Crystal & Symmetry & Case & Method & Remark & Calculated bandgap [eV] & experiment \\
\hline
HT-TiPtGe & Pnma, No. 62 & - & LDA & - & 0.00 & - \\
Pb2ScTaO6 & P4/mmm, No. 123 & - & BLYP & - & 2.19 & - \\
ZrW2MoSe3S5 & Pm, No. 6 & uniaxially strained by +0.5% along [100] & r2SCAN+D3(BJ) & - & 0.00 & - \\
LaAu2Li2 & I4/mmm, No. 139 & +0.8% equibiaxial strain in (001) & HISS+SOC & - & 0.00 & - \\
pyrochlore Bi2Sn2O7 & Fd-3m & - & TASK & - & 4.08 & Bi2Sn2O7 (phase not stated): optical gap 2.75 eV (Tauc plot, hydrothermal powder, UV-vis diffuse reflectance) \\
orthorhombic perovskite YScO3 & - & uniaxially strained by -2% along [001] & PBEsol & - & 4.58 & YScO3 (amorphous): band gap 6.0 eV (film) \\
cyclododecasulfur (S) & - & +2.4% equibiaxial strain in (010) & GW (G0W0@r2SCAN) & - & 3.77 & unstrained S (Fddd): band gap 2.65 eV (direct) \\
PtSn4 & Ccce & - & MS-PBEl & - & 0.00 & band gap 0 eV (orthorhombic PtSn4 type, metallic, no gap) \\
Nb2TaMo & Fm-3m, No. 225 & in the unit cell of Nb2WMo & HSE06 & - & 0.00 & - \\
C2H6IBi & Pbca, No. 61 & - & HSE06+D3 & - & 3.57 & - \\
ZrTi2C3 & Immm, No. 71 & shear strain of +2.4% between the [100] and [001] directions & LDA & - & 0.00 & - \\
MnAg3Se4 & I-42m, No. 121 & ferromagnetic order & HSE06 & - & 0.00 & - \\
Lu2ScO2 & I4/mmm & on the lattice of Lu2BiO2 & WC & - & 0.00 & - \\
PbHg2SeTe2 & P3m1 & at 2 GPa & vdW-DF3-opt2 & - & 0.00 & - \\
C9H7P3 & P-1, No. 2 & - & PBEsol+D3(BJ) & - & 1.31 & - \\
UGeS & I4/mmm, No. 139 & - & PBEsol & - & 0.00 & - \\
AlSbSe & P21/m & - & HSE06+D3 & - & 1.89 & - \\
ordered PbGe0.8Sn0.2 & Imm2, No. 44 & - & SCAN+rVV10 & - & 0.00 & - \\
BaHg4Sb2 & C2/m, No. 12 & - & HSE06 & - & 0.00 & - \\
TiNbAs & P4/nmm, No. 129 & in the unit cell of TiNbSb & r2SCAN & - & 0.00 & - \\
BaNiPb2 & Cmcm, No. 63 & uniaxially strained by +1% along [100] & HSE06 & - & 0.00 & - \\
NiAs-type MgSe & - & - & HSE06 & - & 3.37 & MgSe (zincblende, F-43m): band gap 4.0 eV \\
SiBi4Te7 & P-3m1, No. 164 & at p = 2 GPa & HSE06 & - & 0.71 & - \\
Cu2SiSe3 & P2_1/c, No. 14 & +1.5% biaxial (001) strain at constant perpendicular cell length & HSE06 & doubtful: the k-points may have missed a band edge, or a crossing of bands & 1.95 & - \\